First-principles data

Task: estimate the PET-OMat-S (machine-learned potential) result for CaSeTe3Y2 (space group No. 6).
Answer: transverse speed of sound in a polycrystal 2.146 km/s and elastic Debye temperature 220.6 K

Task: estimate the DFT (PBE) result for a neutral B-on-Al antisite in BAlP2 (space group R3m) (28-atom cell, from the pure elements) (remark: doubtful: it includes the strain energy of another functional's geometry).
Answer: defect formation energy -0.02 eV

Task: estimate the DFT (PBEsol) result for trigonal BaSi2 (space group P-3m1).
Answer: energy of formation -0.49 eV/atom
Measurements on BaSi2 (Pnma) find a formation enthalpy of -140 kJ/mol (powder, Knudsen effusion vapour pressures).

Task: estimate the DFT (r2SCAN) result for HgSeTe3Zn3 (space group No. 8).
Answer: mean distance from Se to its 4 nearest neighbours 2.569 Å and mean distance from Te to its 4 nearest neighbours 2.684 Å

Q: What does TPSS give for an Y_Nb center in C3NbSi2 (space group No. 156) (Y doping level: 25%)?
A: The density of states within about 0.4 eV of the Fermi level is 0.261 states/eV per atom.

Q: What does DFT (PBEsol) give for a neutral Ag-on-Cu antisite (next to 2 Ag, 7 Al and 3 Cu) in AgCu4Al5 (space group Cm) (30-atom cell, from the pure elements)?
A: The defect formation energy is 0.48 eV.

Q: What does DFT (r2SCAN) give for C2HfW (space group No. 187)?
A: The volume is 11.5 Å³/atom.

Q: What does DFT (PBEsol) give for CN2Nb3 (space group No. 187)?
A: The density of states within about 0.4 eV of the Fermi level is 0.389 states/eV per atom.

Q: What does DFT (PBEsol) give for LaLuO3 (lanthanum lutetium oxide) (space group No. 156) (remark: doubtful: it includes the strain energy of another functional's geometry)?
A: The energy of formation is -3.44 eV/atom.

Task: estimate the PET-OMAD-S (machine-learned potential) result for GaInLi3 (space group No. 160).
Answer: energy of formation -0.32 eV/atom

Q: What does MACE-MPA-0+D3(BJ) (machine-learned potential) give for CdLi2O4Si (space group No. 20)?
A: The volume is 11.8 Å³/atom.
In the lab, CdLi2O4Si (Pnma) shows a volume of 11.11 Å³/atom (diffraction).

Task: estimate the DFT (PBE) result for the (10-10) surface of ZrN (zirconium nitride) (space group No. 194) (thickness t = 11.0 Å).
Answer: density of states within about 0.2 eV of the Fermi level 0.367 states/eV per atom

Task: estimate the DFT (PBE) result for HfZrSi2O8 (space group C222).
Answer: bulk modulus 190 GPa

Q: What does DFT (PBE) give for MgSc3In3HfO12 (space group C2)?
A: The mean electron mass is 0.49 m_e.

Q: What does HSEsol give for the (11-20) surface of Si3Sn (space group No. 156) (8.0 Å thick hydrogen-passivated film)?
A: The theoretical band gap is 2.09 eV.

Task: estimate the DFT (PBEsol) result for a Si_Ga center in Ga2Nb3 (space group No. 127) (Si doping level: 25%).
Answer: density of states within about 0.4 eV of the Fermi level 0.395 states/eV per atom

Q: What does DFT (r2SCAN) give for a V_La^0 center in hexagonal lanthanum chloride (calculated in a cell of 24 atoms)?
A: The mean outward shift of the defect site's first shell of neighbours is 0.079 Å and the largest shift of a host atom is 0.210 Å.

Q: What does DFT (PBE) give for a neutral Al vacancy in ScAlSb2 (space group R3m) (28-atom cell, from the pure elements)?
A: The defect formation energy is 2.75 eV.

Q: What does DFT (PBE) give for an Ag_Ni center in Al4NiPt (space group No. 97) (Ag doping level: 25%)?
A: The density of states within about 0.4 eV of the Fermi level is 0.418 states/eV per atom.

Task: estimate the DFT (PBEsol) result for a V_Zr^0 center (8-fold site) in GeO8Zr3 (space group No. 121) (calculated in a cell of 24 atoms).
Answer: theoretical widest gap near the Fermi level 3.713 eV and theoretical gap between filled and empty levels 0.000 eV

Task: estimate the HSE06@PBE result for the (11-20) surface of Cd2SeTe (space group No. 160) (thickness t = 8.9 Å).
Answer: theoretical smallest direct gap 2.045 eV

Task: estimate the DFT (PBEsol) result for CN2ScZr2 (space group No. 156).
Answer: energy of formation -1.64 eV/atom

Task: estimate the r²SCAN+rVV10 result for a Sb_Sn center (site 4 of 4) in S7SeSn4 (space group No. 6) (1-in-8 replacement) (remark: doubtful: it includes the strain energy of another functional's geometry).
Answer: substitution energy 1.19 eV

Q: What does DFT-LDA give for a Ta_Zr center in BC2Hf2Zr (space group No. 156) (1-in-4 replacement) (remark: doubtful: it includes the strain energy of another functional's geometry)?
A: The substitution energy is -0.24 eV.

Task: estimate the DFT (r2SCAN) result for a V_Cd^0 center (next to 4 Se) in Cd3SSe2 (space group No. 119) (calculated in a cell of 30 atoms).
Answer: mean outward shift of the defect site's first shell of neighbours -0.209 Å and largest shift of a host atom 0.215 Å

Q: What does PBE+D3(BJ) give for GeO4Si (space group No. 4) (remark: doubtful: it includes the strain energy of another functional's geometry)?
A: The energy of formation is -2.18 eV/atom.

Q: What does DFT (PBE) give for the (110) surface of monoclinic Cr3Se4 (space group C2/m) (3.5 Å film)?
A: The surface energy is 0.40 J/m2.

Task: estimate the HSEsol result for rutile-type magnesium fluoride.
Answer: theoretical widest gap near the Fermi level 8.986 eV and theoretical gap between filled and empty levels 8.986 eV
In experiments on it, the band gap is 12.4 eV (reflectance).

Task: estimate the hybrid DFT (HSE06) result for a nanosheet of SbScSe2Te (space group No. 160) (1L).
Answer: theoretical smallest direct gap 1.809 eV

Task: estimate the DFT (PBE) result for a V_As^0 center in Al2As2GaP (space group No. 44) (calculated in a cell of 30 atoms) (remark: doubtful: the moment doesn't fit the electron count, so bands are partly filled on this k-mesh).
Answer: theoretical widest gap near the Fermi level 0.667 eV and theoretical gap between filled and empty levels 0.000 eV

Task: estimate the DFT (PBE) result for Ge3N2P6Sn3 (space group No. 174).
Answer: theoretical band gap 0.52 eV

Task: estimate the SevenNet-l3i5 (machine-learned potential) result for the (1 0 0) surface of CuNi3 (space group No. 139) (thickness t = 3.5 Å).
Answer: surface energy 1.78 J/m2